At the PBEsol level, rutile O2Ru shows an atomic volume of 10.3 Å³ per atom. Experimentally, O2Ru (P42/mnm) has a volume of 10.45 Å³/atom (diffraction).
According to PW91, MgZn3O4 in Cm has a calculated bandgap energy of 1.39 eV. Measurements on Mg0.25Zn0.75O (alloy, wurtzite, P63mc) find a band gap of 3.8 eV (film, 300 K, optical absorption).
According to SCAN, rock-salt NSc in No. 225 (+2.4% biaxial strain parallel to (001)) has a calculated bandgap energy of 0.27 eV. As measured, unstrained NSc (Fm-3m) has a band gap of 0.9 eV.
According to PBEsol+SOC, Ga4S2SeTe in No. 6 has a harmonic mean of the directional hole effective masses of 0.645 m₀.
According to PBE+D3(BJ), InSbSe3 in No. 160 (lattice parameters set to BiSbSe3 values) has a calculated min. direct gap of 0.651 eV. Measurements on unstrained InSbSe3 (Pnma) find a band gap of 0.92 eV (optical measurement).
At the LDA level, MoTe8V2W in No. 187 shows a calculated bandgap energy of 0.00 eV.
According to PBEsol, B3GaN3Sb in No. 160 has a mass density of 3.740 g/cm3, a mean nearest-neighbor separation of 1.598 Å, a cell length a of 5.935 Å, a unit-cell parameter c of 11.61 Å and a mean bond length between the N site and its 4 nearest neighbours of 1.853 Å.
At the r²SCAN level, a sheet of Hf2Sn2TeS3Se4 shows an electron affinity of 5.85 eV.
At the LDA level, Br2Ni in No. 136 (lattice parameters set to CrBr2 values) shows a calculated bandgap energy of 0.00 eV. When unstrained Br2Ni (R-3m) is measured, the band gap is 3.5 eV (single crystal, 100 K, photoconductivity).
According to r²SCAN, As2GeS2Te2 in No. 44 (at p = 2 GPa) has a cell length a of 5.372 Å, a lattice parameter b of 5.641 Å, a unit-cell parameter c of 11.14 Å, a mass density of 5.332 g/cm3, a mean nearest-neighbor separation of 2.424 Å and a minimum first-shell distance around Ge of 2.227 Å.
According to LDA, TlSe-type InTe2Tl (remark: without LO-TO splitting) has a maximum zone-center phonon frequency (no LO-TO splitting) of 187 cm-1.
At the optB88-vdW level, L10 FePt in P4/mmm shows a magnetic moment per atom of 1.65 Bohr magnetons per atom. In experiments on FePt (P4/mmm), the net moment is 1.7 μB/atom.
According to PBEsol, CuVTeSe in Pmm2 has a calculated bandgap energy of 0.00 eV.
According to PBEsol, NbO4V in No. 65 (+0.5% biaxial strain parallel to (001)) has a largest V–ligand distance in the first coordination shell of 1.982 Å and an out-of-plane strain normal to (001) of -0.460 %.
According to r2SCAN+rVV10, a sheet of Ge2SeTe (+2% biaxial strain in its plane) has a valence band maximum below the vacuum level of 4.62 eV.
According to PW91, AlCa2NbO6 in No. 123 (remark: doubtful) has an average electron effective mass of 0.38 m₀.
According to PBE, SnSi4Ge5 in I-4m2 (-1.2% biaxial strain in the (001) plane) (remark: without LO-TO splitting) has a maximum zone-center phonon frequency (no LO-TO splitting) of 392 cm-1.
At the B3LYP level, CdO2Zn in No. 26 (ε_[001] = +1%, uniaxial) shows a calculated bandgap energy of 1.90 eV.
According to PBE+D3(BJ), MoS4Ta in No. 187 (at p = 3 GPa) has a cell length a of 3.198 Å, a unit-cell parameter c of 11.65 Å, a mass density of 6.521 g/cm3, a mean nearest-neighbor separation of 2.422 Å, a minimum first-shell distance around Mo of 2.403 Å and a largest Mo–ligand distance in the first coordination shell of 2.403 Å.
At the r²SCAN level, CaIn2Se4 in Aem2 (remark: doubtful: it includes the strain energy of another functional's geometry) shows an enthalpy of formation of -1.07 eV atom⁻¹.
At the PBE level, Mg2Zn3O5 in R3m shows an average electron effective mass of 0.22 m₀.
According to HSE03, HfZrTi2O8 in C222 has a calculated bandgap energy of 3.44 eV.
At the r2SCAN+SOC level, AlAsNSb in No. 156 (remark: doubtful: it includes the strain energy of another functional's geometry) shows an enthalpy of formation of 0.41 eV atom⁻¹.
According to rev-vdW-DF2, T-phase BiFeO3 (+1.6% biaxial strain parallel to (001)) has an atomic volume of 13.2 Å³ per atom. As measured, unstrained BiFeO3 (R3c) has a volume of 12.48 Å³/atom (diffraction).
At the PBE level, zinc-blende SnC in F-43m shows an atomic volume of 16.5 Å³ per atom.
At the rigid-ion Morse (force field) level, Ca4O5Zn in No. 139 shows a GH of 68.63 GPa, a modulus of elasticity (Hill average) of 173.7 GPa, a c11 of 204.9 GPa, a c12 of 106.0 GPa, a c13 of 53.88 GPa and a c33 of 273.7 GPa.
At the PET-OMat-S (machine-learned potential) level, LiFeNbO4 in Imma (+1.2% uniaxial strain along [100]) shows an atomic volume of 12.1 Å³ per atom.
At the rev-vdW-DF2 level, hexagonal CdH2O2 shows a harmonic mean of the directional hole effective masses of 1.176 m₀.
According to r²SCAN, a two-dimensional (2D) nanosheet of HfPtS2Se2 (remark: doubtful) has a valence band maximum below the vacuum level of 5.73 eV.
According to PBE+U, BEu2IO3 in No. 14 has a maximum site-projected spin moment of 6.730 Bohr magnetons.
At the GFN1-xTB (tight binding) level, CGe7Si8 in No. 5 (+1.5% biaxial strain parallel to (001)) shows a calculated min. direct gap of 0.380 eV.
At the SevenNet-l3i5 (machine-learned potential) level, Hf3N8Si3 in No. 146 shows a GH of 68.89 GPa, a modulus of elasticity (Hill average) of 180.2 GPa, a c11 of 239.2 GPa, a c12 of 105.0 GPa, a c13 of 94.12 GPa and a c33 of 363.5 GPa.